First-principles data

Within PET-OMat-S (machine-learned potential), SnCrS4 (Cmmm) is found to have an E_f of -0.3 eV per atom.
B2 WMo (Pm-3m) was studied in DFT (r2SCAN), where its length of lattice vector a equals 3.164 Å, its ρ equals 14.66 g cm⁻³, its mean nearest-neighbour (NN) spacing equals 2.740 Å and its shortest distance between tungsten and a neighbouring atom equals 2.740 Å.
Na2SrGeS4 (I-42m) (+3% uniaxial strain along [001], other dimensions held) was studied in r2SCAN+D3(BJ), where its computed band gap Eg equals 2.9 eV. In the lab, unstrained Na2SrGeS4 (R3c) shows a band gap of 3.8 eV (powder, optical absorption edge).
Within r2SCAN+rVV10, SnZrSrBaO6 (F-43m) is found to have a cell volume per atom of 14 Å³ per atom.
Within hybrid DFT (HSE06), Pb2SSe (P4/nmm) (-1.5% equibiaxial strain in (001)) is found to have a computed band gap Eg of 0.7 eV. In the lab, unstrained PbS0.5Se0.5 (alloy, Fm-3m) shows a band gap of 0.33 eV (300 K).
Be2C (Fm-3m) was studied in DFT (PBEsol), where its length of lattice vector a equals 4.316 Å, its ρ equals 2.482 g cm⁻³, its mean nearest-neighbour (NN) spacing equals 1.869 Å, its min. Be–1NN distance equals 1.869 Å and its maximum first-shell Be–neighbour separation r_max equals 1.869 Å. In experiments on it, a = 4.33 Å (CaF2 type) and the density is 2.44 g/cm³ (X-ray).
Within DFT (PBEsol), SnGe2S3 (P3m1) is found to have a ρ of 4.837 g cm⁻³, a mean nearest-neighbour (NN) spacing of 2.646 Å, a length of lattice vector a of 3.847 Å, a c-axis lattice parameter of 9.648 Å and a mean first-shell distance at the S site of 2.704 Å.
Pd2Co2SiGe (P3m1) was studied in DFT (PBEsol), where its cell volume per atom equals 13 Å³ per atom.
BiPd (P63/mmc) was studied in DFT (PBEsol), where its D(E) averaged from about 0.2 eV below to about 0.2 eV above EF equals 0.489 states/eV per atom and its average electron speed at the Fermi level equals 8.254 10⁵ m/s.
Ni5Au2 (C2/m) (-3% biaxial strain in the (001) plane) was studied in MACE-MPA-0 (machine-learned potential), where its cell volume per atom equals 13 Å³ per atom.
TaTiO4 (P-42_1m) (-2.25% (001) biaxial strain, out-of-plane dimension fixed) was studied in DFT (r2SCAN), where its magnetization M equals 0.2 μB/atom.
Sn2Au3Co3 (R-3m) was studied in DFT (PBE) (remark: doubtful: it relaxed to a cell whose proportions differ from the given one's by over 8%), where its magnetization M equals 0.5 μB/atom.